Simulation summary

| formula | symmetry | observed | method | remark | ΔH_f [eV per atom] |
|---|---|---|---|---|---|
| orthorhombic Rb(H2SeO3)(HSeO3) | P212121, #19 | - | PBEsol | - | -1.1 |
| m-ZrO2 | - | formation enthalpy -1101 kJ/mol, or -3.803 eV/atom (baddeleyite, 298.15 K) | vdW-DF2 | - | -3.8 |
| B2 HfRu | - | formation enthalpy -183.6 kJ/mol (calorimetry) | PBEsol | - | -0.8 |
| cubic GdB6 | Pm-3m, #221 | - | BLYP | - | -0.5 |
| β-GaN | - | GaN (P63mc): formation enthalpy -0.817 eV/atom (standard heat of formation extracted from N2 equilibrium pressure curve, equilibrium N2 pressure) | B3LYP | - | -0.5 |
| tetragonal PdS | - | formation enthalpy -75 kJ/mol (298 K, thermochemical tables) | PBE | - | -0.4 |
| Ti3SiC2 | P63/mmc | - | revPBE+D3 | - | -0.9 |
| NaInO2 | R-3m | - | HSEsol | - | -1.7 |
| alpha-NaFeO2-type KBiSe2 | - | - | PBE0 | - | -0.9 |
| tetragonal YAu2 | I4/mmm, #139 | formation enthalpy -253.8 kJ/mol (high-temperature direct synthesis calorimetry) | r2SCAN0 | - | -0.9 |
| rock-salt LiCl | Fm-3m | formation enthalpy -408.27 kJ/mol (powder, 298.15 K, solution calorimetry) | PBEsol | - | -1.9 |
| orthorhombic MoI2 | Cmce, #64 | formation enthalpy -105 kJ/mol, or -0.363 eV/atom | LDA | - | -0.4 |
| alamosite (PbSiO3) | - | formation enthalpy -1144.9 kJ/mol (alamosite, 298.15 K) | PET-OMATPES (a learned potential that was trained on r2SCAN), at its own relaxed structure and not DFT's | - | -2.4 |
| vacancy-ordered double perovskite Rb2TeBr6 | Fm-3m | - | vdW-DF-cx | - | -1.1 |
| C15 TaV2 | Fd-3m | - | optB88-vdW | - | -0.1 |
| matlockite-type PbBrF | - | - | PBEsol | - | -1.6 |
| hexagonal RhPb | P6/mmm, #191 | formation enthalpy -33 kJ/mol (high-temperature direct synthesis calorimetry) | revTPSS | - | 0.0 |
| rhombohedral K3B6O10Cl | R3m, #160 | - | r2SCAN+rVV10 | - | -2.6 |
| FeSi2 | Cmce | formation enthalpy -81.6 kJ/mol, or -0.282 eV/atom (298 K) | LAK | - | 0.0 |
| SrFe12O19 | P63/mmc | - | HSE06+D3 | D3 may have made this false | -1.9 |
| CdSiP2 | I-42d | formation enthalpy -108.8 kJ/mol, or -0.2819 eV/atom | HSEsol | - | -0.3 |
| gillespite (BaFeSi4O10) | - | - | r²SCAN | - | -2.9 |
| orthorhombic Ba2InSbSe5 | Cmc21, #36 | - | optB88-vdW | - | -1.3 |
| spinel MnFe2O4 | - | formation enthalpy -1230 kJ/mol (298 K, thermochemical tables) | PBE+D3 | D3 may have made this false | -1.4 |
| orthorhombic Cs2AgVS4 | Fddd, #70 | - | SCAN | - | -1.2 |
| orthorhombic Cs2CdGe3S8 | P212121, #19 | - | vdW-DF2 | - | -0.8 |
| rock-salt LiH | - | formation enthalpy -90 kJ/mol (cubic) | PET-OMat (a learned potential that was trained on PBE), at its own relaxed structure and not DFT's | - | -0.4 |
| BaZnF4 | Cmc21 | - | revPBE+D3 | - | -3.0 |
| rutile-type NiF2 | - | formation enthalpy -652 kJ/mol (rutile) | vdW-DF-cx | - | -1.7 |
| L12 PdCu3 | Pm-3m | - | BEEF-vdW | - | -0.1 |
| YNiC2 | Amm2 | - | vdW-DF3-opt2 | - | -0.4 |
| hexagonal Cs3As | P63cm, #185 | - | SCAN | - | -0.4 |